compound & space group & lab value & functional & remark & top zone-centre optical mode [cm-1] \\
\hline
type-a potassium trifluorocuprate(II) & - & - & PBE+D3 & without LO-TO splitting & 459 \\
inverse spinel magnesium ferrite & Imma & - & vdW-DF3-opt2 & without LO-TO splitting & 619 \\
zinc-blende ZnS & - & highest zone-centre phonon = 277 cm⁻¹ (Raman scattering at room temperature) & B3LYP & without LO-TO splitting & 255 \\
rock-salt strontium monoxide & Fm$\bar{3}$m & highest zone-centre phonon = 224 cm⁻¹ & r2SCAN+rVV10 & without LO-TO splitting & 222 \\
orthorhombic strontium bismuth niobium oxide & - & - & PBEsol & without LO-TO splitting & 870 \\
GaP (gallium monophosphide) & - & highest zone-centre phonon = 366 cm⁻¹ (300 K, infrared reflectivity) & r2SCANh & without LO-TO splitting & 364 \\
magnetoplumbite-type SrM & - & SrFe12O19 (hexagonal M-type hexaferrite, P63/mmc): highest zone-centre phonon = 734 cm⁻¹ (film, 300 K, Raman) & revPBE+D3 & D3 may have made this false; without LO-TO splitting & 617 \\
InP (indium monophosphide) & - & highest zone-centre phonon = 304 cm⁻¹ (at room temperature, by Raman scattering, on a single crystal) & BEEF-vdW & without LO-TO splitting & 283 \\